MgZn₄O₅ in I-4m2, tetragonal by LAK → mean electron effective mass 0.25 m_e
SnGeS₄ in I-4, tetragonal, uniaxial [100] strain of +0.8% by PBEsol → lattice constant c 9.337 Å, density 3.460 g/cm³, mean distance to the nearest neighbour 2.255 Å, shortest distance from S to its first shell of neighbours 2.223 Å, longest distance from S to its first shell of neighbours 2.419 Å, mean transverse strain -0.147 %
PtNi₃Ge₄ in P4/mmm, tetragonal, 15 GPa by PW91 → density of states within about 0.2 eV of the Fermi level 0.450 states/eV per atom
Cs3LuI3Br3 in R3m, at 1 GPa by PBE → calculated smallest direct gap 3.711 eV
β-Be by AM05 → density of states within about 0.2 eV of the Fermi level 0.109 states/eV per atom
KNb₄O₅F in P4/mmm, tetragonal by r2SCAN → formation energy -2.59 eV/atom
YP in Fm-3m, cubic by PBEsol → density of states within about 0.2 eV of the Fermi level 0.114 states/eV per atom
Na₃As in P6₃/mmc, hexagonal by PBE → volume 25.7 Å³/atom; vs experiment: volume = 25.17 Å³/atom (diffraction)
gamma-TeO₂ in P2₁2₁2₁, orthorhombic, uniaxial [100] strain of +0.8% by PBE → mean electron effective mass 0.72 m_e
Ti₃VO₈ in C2/m, monoclinic, -0.75% equibiaxial strain in (100) by PBEsol → net magnetic moment 0.08 μB/atom
CaRuO₃ in I4/mcm, tetragonal by r2SCAN+rVV10 (remark: doubtful: it includes the strain energy of another functional's geometry) → formation energy -2.10 eV/atom
Ta₂NbSbO₁₀ in Pmm2, orthorhombic by PBEsol → lowest optical phonon at the zone centre (negative if imaginary) 33.72 cm⁻¹